DFT results

We ran PBE+U on Sr2VFeO5 (strontium vanadium iron oxide) (Fmm2) and found that its net magnetic moment μ is 0.00 μ_B/atom.
When TiTaO4 (titanium tantalum oxide) (Cmmm) (at p = 5 GPa) is calculated with LDA+U, the net magnetic moment μ is 0.09 μ_B/atom.
When intermetallic FePd (R-3m) ((10-10) biaxial strain, ε = -2%) is calculated with PBE, the net magnetic moment μ is 1.63 μ_B/atom. When unstrained Fe0.5Pd0.5 (alloy, Fm-3m) is measured, the saturation moment per atom is 1.586 μB.
When CaMnAsBi (I4/mmm) (+4.5% biaxial strain in (001), no Poisson relaxation) is calculated with LDA, the net magnetic moment μ is 0.00 μ_B/atom.
We ran PBE on Ba2Mn2Sb3Bi (I4mm) ((001) biaxial strain, ε = +3%) and found that its net magnetic moment μ is 0.00 μ_B/atom.
We ran PBE on intermetallic TaMnFe4 (P-6m2) and found that its net magnetic moment μ is 1.66 μ_B/atom.
We ran vdW-DF-C09 on ZrCoH3 (zirconium cobalt hydride) (Cmcm) (spin-polarized, FM) and found that its net magnetic moment μ is 0.00 μ_B/atom.
We ran AM05 on Sr2RuSnO6 (strontium ruthenium tin oxide) (P4/mmm) (at p = 5 GPa) and found that its net magnetic moment μ is 0.00 μ_B/atom.